Calculated properties

Q: What does r2SCAN meta-GGA give for Cu1 O8 S2 Zn1 (P2_1/c, #14)?
A: The modulus of elasticity in shear is 39.1 GPa, the modulus of elasticity in tension is 99.1 GPa, the Poisson ratio (ν) is 0.27, the volumetric mass density is 3.87 g/cm³, the bulk modulus is 63.9 GPa and the A^U is 0.63.

Q: What does r2SCAN+rVV10 shifted to the HSE06 gap give for As1 Br1 Hg1 S2 (P2_1/m, #11)?
A: The threshold energy for direct absorption of 10 per micrometer is 1.64 eV and the theoretical maximum power conversion efficiency of a 0.5 μm thick solar cell from direct absorption is 29.2 %.

Q: What does r2SCAN meta-GGA give for Dy3ReO7 (C2221)?
A: The V/N is 13.1 Å3/atom.
When it is measured, the volume is 13.35 Å³/atom (diffraction).

Q: What does r2SCAN shifted to the HSE06 gap + spin-orbit coupling give for F8 I2 Pb5 (R3m, #160)?
A: The threshold energy for direct absorption of 1 per micrometer is 3.71 eV, the theoretical optical absorption onset relative to E_g is 0.72 eV, the threshold energy for direct absorption of 10 per micrometer is 3.93 eV, the linear absorption coefficient (direct transitions, 589 nm) is 0.00 per μm and the theoretical maximum power conversion efficiency of a 0.5 μm thick solar cell from direct absorption is 0.5 %.

Task: estimate the r2SCAN meta-GGA result for Ba1 Cu1 F1 Se1 (P4/nmm, #129).
Answer: m_n* parallel to the (001) plane 0.32 m₀ and electron effective mass along the c axis 1.4 m₀

Q: What does r2SCAN meta-GGA give for Al2 Cr1 S4 (Imma, #74)?
A: The bulk modulus is 90 GPa.

Q: What does r2SCAN meta-GGA give for Mg1 Nb1 Pt6 (P4/mmm, #123)?
A: The average partial charge on magnesium by Bader partitioning is 1.65 e, the average partial charge on niobium by Bader partitioning is 1.76 e and the average partial charge on platinum by Bader partitioning is -0.57 e.

Task: estimate the r2SCAN+rVV10 result for Co1 Pd2 Se6 (C2/m, #12).
Answer: mean Bader atomic volume of cobalt 10.4 Å3, mean Bader atomic volume of palladium 15.4 Å3 and mean Bader atomic volume of selenium 24.3 Å3

Q: What does r2SCAN meta-GGA give for O2 Ta1 (I4_1/amd, #141)?
A: The absorptive part of the interband relative permittivity at 3 eV is 4.6 and the absorptive part of the interband relative permittivity at 5 eV is 2.2.

Q: What does HSE06 hybrid DFT give for Ba2 Cr1 Cu2 F12 (P-1, #2)?
A: The largest sphere-integrated Cr moment magnitude is 2.35 μ_B, the largest sphere-integrated Cu moment magnitude is 1.04 μ_B and the largest sphere-integrated F moment magnitude is 0.14 μ_B.

Q: What does r2SCAN meta-GGA give for YSc2Se (Cmcm)?
A: The avg. spin mag. moment per Y (own + induced) is 0.25 μ_B and the avg. spin mag. moment per Sc (own + induced) is 0.29 μ_B.

Task: estimate the r2SCAN meta-GGA result for Al6 Ni5 Pd1 (Cmmm, #65).
Answer: density of states at the Fermi level 0.38 per eV per atom

Task: estimate the r2SCAN+U result for Cu3Fe4(PO4)6 (P-1).
Answer: elastic constant C11 302 GPa, elastic constant C12 85.3 GPa, elastic constant C13 68.2 GPa, elastic constant C22 205 GPa, elastic constant C23 72.2 GPa and elastic constant C33 163 GPa

Task: estimate the r2SCAN meta-GGA result for O1 Ti2 (Pnnm, #58).
Answer: absorptive part of the interband relative permittivity at 0.5 eV 33, absorptive part of the interband relative permittivity at 0.75 eV 33, absorptive part of the interband relative permittivity at 1 eV 29, absorptive part of the interband relative permittivity at 1.25 eV 27, absorptive part of the interband relative permittivity at 1.5 eV 24 and absorptive part of the interband relative permittivity at 2 eV 22

Task: estimate the r2SCAN shifted to the HSE06 gap + spin-orbit coupling result for Bi1 I1 Te1 (P3m1, #156).
Answer: zero-frequency electronic refractive index 3.84, high-frequency relative permittivity 14.8, refractive index at 589 nm 4.18, Δn(λ → ∞) 0.673, 589 nm birefringence 0.050 and threshold energy for direct absorption of 1 per micrometer 0.58 eV
When it is measured, the electronic permittivity is 19 (in the basal plane).

Q: What does r2SCAN + spin-orbit coupling give for F3 In1 Sn1 (Cm, #8)?
A: The spin-splitting energy ΔE (VB) is 0.00 meV, the valence-band linear Rashba/Dresselhaus spin-splitting coefficient is 0.09 eV Å and the energy separation of the spin-split conduction bands is 68 meV.